{"formula": "GaBNAs", "sg": "P-6m2", "xc": "rev-vdW-DF2", "second-order elastic constant C44 [GPa]": 6.42, "Poisson's ratio (Voigt–Reuss–Hill average)": 0.252}
{"formula": "AuCuGaAl", "sg": "No. 67", "xc": "DFT-PBEsol", "lowest q = 0 optical phonon frequency ν_opt (minus sign if imaginary) [cm^-1]": 58.51}
{"formula": "Sn₇Sb", "sg": "No. 121", "xc": "DFT (LDA)", "average volume per atom [Å^3/atom]": 26}
{"formula": "L12 Fe3Pt", "sg": "Pm-3m", "case": "+2.4% biaxial strain in the (110) plane, other dimensions held", "xc": "hybrid DFT (HSE06)", "lowest q = 0 optical phonon frequency ν_opt (minus sign if imaginary) [cm^-1]": 104.8}
{"formula": "Zr2CO", "sg": "R-3m", "case": "+1% uniaxial strain along [0001]", "xc": "DFT (r2SCAN)", "average volume per atom [Å^3/atom]": 13}
{"formula": "zinc indate", "sg": "No. 160", "xc": "HSEsol", "computed energy band gap [eV]": 2.1}
{"formula": "SrPb₅Te₆", "sg": "No. 12", "case": "at a pressure of 1.5 GPa", "xc": "M08-SO", "computed minimum direct band gap [eV]": 3.139}
{"formula": "TaZr₃C₂N₂", "sg": "No. 65", "xc": "PET-OMAD-S (machine-learned potential)", "lowest q = 0 optical phonon frequency ν_opt (minus sign if imaginary) [cm^-1]": 124.8}
{"formula": "ZrPdGa", "sg": "No. 187", "xc": "DFT (r2SCAN)", "ρλ along the c-axis [10⁻¹⁶ Ω m²]": 4.955}
{"formula": "BeCdZn₂S₄", "sg": "No. 160", "case": "(0001)-plane biaxial strain: -3%", "xc": "MACE-MPA-0 (machine-learned potential)", "average volume per atom [Å^3/atom]": 19}
{"formula": "SrH₂PbO₂BrCl", "sg": "No. 8", "xc": "MACE-MPA-0+D3(BJ) (machine-learned potential)", "average volume per atom [Å^3/atom]": 18}
{"formula": "δ-CsPbI3", "sg": "Pnma", "xc": "DFT-PBEsol", "ΔEf [eV atom⁻¹]": -1.2, "lab value": "formation enthalpy -1.117 eV/atom (solution calorimetry in DMSO)"}
{"formula": "Na3Sr2CaAsSb2", "sg": "Amm2", "xc": "r2SCAN+SOC", "me* [mₑ]": 0.26}
{"formula": "SrIrZn₂", "sg": "No. 8", "xc": "r2SCAN+rVV10", "average DOS within approximately ±0.4 eV of the Fermi level [states/eV per atom]": 0.459}
{"formula": "bismuth oxyselenide", "sg": "No. 139", "case": "[100]–[001] shear strain: +3.6%", "xc": "DD-PBE0", "computed energy band gap [eV]": 0.8}
{"formula": "arsenic trioxide", "sg": "No. 159", "case": "at a pressure of 7.5 GPa", "xc": "DFT (LDA)", "computed energy band gap [eV]": 2.4, "lab value": "As2O3 (phase not stated) at ambient pressure: band gap 4.0 eV"}
{"formula": "CdHgSeTe", "sg": "No. 156", "xc": "PET-OMat-S (machine-learned potential)", "lowest q = 0 optical phonon frequency ν_opt (minus sign if imaginary) [cm^-1]": 21.65}
{"formula": "Ga₆AlAsSb₆", "sg": "No. 44", "xc": "r2SCAN+SOC", "me* [mₑ]": 0.03}
{"formula": "LaCuAl", "sg": "P-62m", "xc": "hybrid DFT (HSE06)", "average DOS within approximately ±0.2 eV of the Fermi level [states/eV per atom]": 0.495}
{"formula": "YFe2SiP", "sg": "I4mm", "xc": "hybrid DFT (HSE06)", "remark": "without LO-TO splitting", "ω_max(Γ) [cm^-1]": 444}
{"formula": "L10 TaIr", "xc": "DFT (r2SCAN)", "average DOS within approximately ±0.2 eV of the Fermi level [states/eV per atom]": 0.705, "Fermi velocity averaged over the Fermi surface [10⁵ m/s]": 6.581}
{"formula": "MgScCu₃Ag", "sg": "No. 160", "xc": "DFT-PBEsol", "computed energy band gap [eV]": 0.0}
{"formula": "gadolinium niobate", "sg": "No. 141", "case": "lattice parameters set to GdVO₄ values", "xc": "hybrid DFT (HSE06)", "computed energy band gap [eV]": 5.8, "lab value": "unstrained GdNbO4 (monoclinic fergusonite, C2/c): band gap 4.93 eV (powder, UV-vis diffuse reflectance)"}
{"formula": "Ag₂CuZn", "sg": "No. 12", "xc": "hybrid DFT (HSE06)", "average volume per atom [Å^3/atom]": 16}